[HSE06] MgSe in R3m: computed minimum direct band gap = 3.610 eV [experimental value: MgSe (zincblende, F-43m): band gap 4.0 eV]
[HSE06] rhombohedral InAlN₂ in No. 166: computed minimum direct band gap = 3.575 eV [experimental value: Al0.5In0.5N (alloy, wurtzite, P63mc): optical gap 2.56 eV (film, sputtered on sapphire, degenerate n-type 10^20-10^21 cm-3, Burstein-Moss shifted)]
[r2SCAN] trigonal Ba₂H₃Br in No. 164, under +3% shear between [112̄0] and [11̄00]: computed minimum direct band gap = 3.013 eV
[DD-r²SCANH] orthorhombic KNaAu₂Te₂ in No. 38, at the lattice parameters of KNaAu₂Se₂: computed minimum direct band gap = 2.722 eV
[DD-RSH-CAM] trigonal KLiPdCl₆ in No. 149, (112̄0) biaxial strain, ε_∥ = -2.4%, ε_⊥ = 0: computed minimum direct band gap = 4.210 eV
[rev-vdW-DF2] tetragonal CsCuCl₂ in No. 129: computed minimum direct band gap = 1.505 eV
[HISS+SOC] tetragonal K₂AgNbO₄ in No. 82: computed minimum direct band gap = 5.005 eV
[evGW@r²SCAN] HgZnSe2 in Cm, at 1 GPa: computed minimum direct band gap = 0.945 eV
[HSE06] rhombohedral Ga₄SiGe₃O₁₄ in No. 166, at the lattice parameters of In₄SiGe₃O₁₄: computed minimum direct band gap = 1.843 eV
[TASK] 8H-silicon carbide, pressurized to 2 GPa: computed minimum direct band gap = 3.599 eV [experimental value: SiC (3C, F-43m) at ambient pressure: smallest direct gap 6.0 eV (298 K)]
[HSE06] magnesium aluminate spinel, (110) biaxial strain, ε_∥ = -3%, ε_⊥ = 0: computed minimum direct band gap = 7.717 eV
[HSE06] tetragonal Cu₂TlAlS₄ in No. 121: computed minimum direct band gap = 0.964 eV, reciprocal of the direction-averaged inverse hole effective mass = 0.443 m_e
[B1WC] AuCNS in R3m: computed minimum direct band gap = 2.708 eV
[PBE0+SOC] rhombohedral Pb₂CdSnS₄ in No. 160 (remark: doubtful: the cells may differ in a second way, such as a distortion that only some of them made, so their differences needn't come from the stated change): computed minimum direct band gap = 1.427 eV
[LDA] orthorhombic CdZn₂Se₃ in No. 44: computed minimum direct band gap = 0.859 eV
[HISS] orthorhombic BiTaO₄ (bismuth tantalate) in No. 36: computed minimum direct band gap = 5.015 eV [experimental value: BiTaO4 (P-1): band gap 2.77 eV (powder, UV-visible diffuse reflectance)]
[evGW0@PBEsol] monoclinic CaTl₂I₄ in No. 12, -3.6% [010] uniaxial strain: computed minimum direct band gap = 4.152 eV
[DD-PBE0] tetragonal Zr₂Pt₂GaSb in No. 122, +1.6% [110] uniaxial strain: computed minimum direct band gap = 1.235 eV
[r2SCAN] In2Ga3BAs6 in Pmm2: computed minimum direct band gap = 0.341 eV
[HSE06] tetragonal ScGaN₂ in No. 129, at the lattice parameters of ScInN₂ (remark: doubtful: a control may not isolate what it is meant to, or may not be quite as described): computed minimum direct band gap = 1.874 eV
[HSE06] cubic TiIrBi in No. 216: computed minimum direct band gap = 1.302 eV
[HSE06] MgZnTe2 in Pmc21, +2.4% biaxial strain in the (100) plane, other dimensions held: computed minimum direct band gap = 2.288 eV
[HSEsol] monoclinic PbSi₃Ge₄ in No. 6: computed minimum direct band gap = 0.690 eV
[HSE06] Ruddlesden-Popper barium orthostannate, +0.5% [001] uniaxial strain: computed minimum direct band gap = 4.756 eV, total energy per atom referenced to zero strain = 0.185 meV atom⁻¹, σ_uniaxial (tensile > 0) = 0.758 GPa
[RS-DDH] tetragonal K₂MgGeSe₄ in No. 121, (110)-plane biaxial strain: +2.4%: computed minimum direct band gap = 3.467 eV
[WC] InAl2BN4 in P-42m: computed minimum direct band gap = 2.044 eV
[DD-RSH-CAM] trigonal In₂Al₂PAs₃ in No. 156: computed minimum direct band gap = 1.626 eV
[HSE12+SOC] orthorhombic Li₂SiSe₃ in No. 44: computed minimum direct band gap = 2.111 eV
[DD-RSH-CAM] PbMg3Se2Te2 in Amm2: computed minimum direct band gap = 3.154 eV
[PBEsol] Cd3ZnS4 in P-43m, at 3 GPa: computed minimum direct band gap = 1.308 eV
[evGW0@r²SCAN] orthorhombic GeSi₃O₈ in No. 65: computed minimum direct band gap = 7.379 eV
[r2SCAN] monoclinic InMoO₄F in No. 12, +1.5% [001] uniaxial strain: computed minimum direct band gap = 4.473 eV